HSE predicts that BaY2O4 (No. 63) has a volume of 15.7 Å³ per atom.
HSE06+D3(BJ) predicts that Hf3S4Te2 (No. 12) has a volume of 24.5 Å³ per atom.
r²SCAN predicts that HfGeN2O (No. 107) has a volume of 15.2 Å³ per atom.
PET-OMat-S (machine-learned potential) gives Ni2CuAl3 (Cmmm) (at 5 GPa) a volume of 12.0 Å³ per atom.
GGA-PBEsol predicts that Cd4SSe2Te (P-4m2) (at 6 GPa) has a volume of 25.9 Å³ per atom.
r²SCAN gives delafossite YCuO2 (No. 166) (uniaxial strain ε = +2% along [11-20]) a volume of 15.5 Å³ per atom.
GGA-PBEsol predicts that Li2HfZn2In (No. 139) has a volume of 16.3 Å³ per atom.
r²SCAN gives Ga2Al2In3P7 (No. 44) a volume of 22.5 Å³ per atom.
rVV10 predicts that CaGe2AsP (P2/m) has a volume of 22.9 Å³ per atom.
optPBE-vdW predicts that B2 RhAl (Pm-3m) (+2% biaxial strain in the (111) plane) has a volume of 14.0 Å³ per atom.
Experiment gives Bi2Te3 (R-3m) a volume of 33.87 Å³/atom (diffraction). optB88-vdW gives Bi2Te3 (No. 160) a volume of 37.2 Å³ per atom.
Experiment gives C4S6 (P21/c) a volume of 19.62 Å³/atom (293 K, diffraction). HSE06+D3(BJ) gives C4S6 (No. 14) a volume of 18.7 Å³ per atom.